Q: What does MACE-MPA-0 (machine-learned potential) give for Mg2Y6Ga3Si (magnesium yttrium gallium silicide) (I4mm, tetragonal)?
A: The average volume per atom is 24.2 A^3/atom.

Task: estimate the PBEsol result for AgTaO3 (silver tantalum oxide) (C2/m, monoclinic) (biaxially strained by -0.8% in the (010) plane).
Answer: average volume per atom 14.3 A^3/atom
Experimentally, unstrained AgTaO3 (R3c) has a volume of 12.10 Å³/atom (diffraction).

Task: estimate the LDA result for La2 O2 P1 Sb1 Zn2 (P4mm, tetragonal) (uniaxial [100] strain of +3%).
Answer: average volume per atom 18.9 A^3/atom

Q: What does HSE06 give for Zn5S4Se (Cm)?
A: The average volume per atom is 20.6 A^3/atom.

Q: What does PET-OMat-S+D3(BJ) (machine-learned potential) give for As1 Ru1 Te1 (P2_1/c, monoclinic)?
A: The average volume per atom is 19.5 A^3/atom.

Q: What does vdW-DF3-opt1 give for As3 Ge1 Hf2 (P-4m2, tetragonal)?
A: The average volume per atom is 18.4 A^3/atom.

Task: estimate the r2SCAN+D3(BJ) result for MgAu2O4 (magnesium gold oxide) (I4_1/a, tetragonal).
Answer: average volume per atom 11.7 A^3/atom

Task: estimate the HSE12 result for intermetallic VRh3 (Pm-3m, cubic).
Answer: average volume per atom 13.1 A^3/atom
Experimentally, VRh3 (Pm-3m) has a volume of 13.66 Å³/atom (diffraction).

Q: What does PET-MAD-S 1.6+D3(BJ) (machine-learned potential) give for ordered Al0.75In0.25Sb (P-43m, cubic)?
A: The average volume per atom is 30.3 A^3/atom.

Q: What does MACE-MPA-0 (machine-learned potential) give for WH (tungsten hydride) (P6_3/mmc, hexagonal) (biaxially strained by -1.5% in the (0001) plane)?
A: The average volume per atom is 8.8 A^3/atom.

Task: estimate the optB86b-vdW result for intermetallic YSc2 (R-3m, rhombohedral).
Answer: average volume per atom 26.1 A^3/atom

Q: What does HSE06 give for intermetallic Sr2CdBi2 (Cmc2_1, orthorhombic)?
A: The average volume per atom is 35.8 A^3/atom.

Q: What does SCAN0 give for K2MgH4 (potassium magnesium hydride) (I4/mmm, tetragonal)?
A: The average volume per atom is 15.3 A^3/atom.
Experimentally, it has a volume of 15.82 Å³/atom (diffraction).

Q: What does PBEsol give for Al1 As1 Ga1 N1 (P3m1, trigonal) (at 3 GPa)?
A: The average volume per atom is 16.0 A^3/atom.

Q: What does AM05 give for intermetallic Sc3Cu2Sn3 (P-62m, hexagonal)?
A: The average volume per atom is 19.4 A^3/atom.

Task: estimate the PBEsol+D3 result for ordered Mg0.75Zn0.25O (P4/mmm, tetragonal).
Answer: average volume per atom 9.3 A^3/atom

Task: estimate the SCAN+rVV10 result for cinnabar (HgS) (P3221) (-0.75% uniaxial strain along [0001]).
Answer: average volume per atom 24.5 A^3/atom
In experiments on unstrained HgS (P3221), the volume is 23.55 Å³/atom (diffraction).

Q: What does MACE-MPA-0 (machine-learned potential) give for ZnHg4Se5 (I-4)?
A: The average volume per atom is 29.4 A^3/atom.

Q: What does PET-MAD-S 1.6 (machine-learned potential) give for intermetallic TaW3Ru2 (Cmm2, orthorhombic)?
A: The average volume per atom is 15.5 A^3/atom.

Q: What does PBEsol give for Na2ThP2 (sodium thorium phosphide) (P-3m1, trigonal) (uniaxial [0001] strain of +3%)?
A: The average volume per atom is 24.5 A^3/atom.

Task: estimate the PET-OMat-S (machine-learned potential) result for intermetallic LuIrCoIn (Imm2, orthorhombic).
Answer: average volume per atom 17.1 A^3/atom

Task: estimate the PBEsol result for intermetallic Ta3Ru4Cu (Pmmm, orthorhombic).
Answer: average volume per atom 14.8 A^3/atom

Task: estimate the rev-vdW-DF2 result for BiSeCl (P63mc).
Answer: average volume per atom 29.8 A^3/atom

Q: What does PBEsol give for La2 O5 S2 Zr2 (I4/mmm, tetragonal) (at 6 GPa)?
A: The average volume per atom is 16.8 A^3/atom.

Q: What does MACE-MPA-0 (machine-learned potential) give for Cd1 Cu2 Ge1 Se3 Te1 (Cm, monoclinic) (uniaxial [010] strain of +1%)?
A: The average volume per atom is 25.4 A^3/atom.

Task: estimate the PBEsol result for NiSnF6 (R-3).
Answer: average volume per atom 13.0 A^3/atom
Experiment gives NiSnF6 (R-3) a volume of 13.18 Å³/atom (diffraction).

Q: What does HSE06 give for ordered Mg0.5Cd0.5S (P4/mmm, tetragonal)?
A: The average volume per atom is 19.1 A^3/atom.

Q: What does PBEsol give for ordered In0.5Ga0.5P (P-4m2, tetragonal) ((4+4) SL)?
A: The average volume per atom is 22.7 A^3/atom.

Q: What does EAM (force field) give for TaMo8 (I4/mmm) (at 3 GPa)?
A: The average volume per atom is 15.7 A^3/atom.

Task: estimate the SCAN+rVV10 result for intermetallic CaY2Au3 (P4/mmm, tetragonal).
Answer: average volume per atom 22.6 A^3/atom

Q: What does PBEsol give for chalcopyrite Ga0.5Al0.5P (biaxially strained by +3% in the (001) plane)?
A: The average volume per atom is 20.9 A^3/atom.

Q: What does r2SCAN give for Ac1 Na1 Se3 Sr2 Te1 (Pm, monoclinic)?
A: The average volume per atom is 32.2 A^3/atom.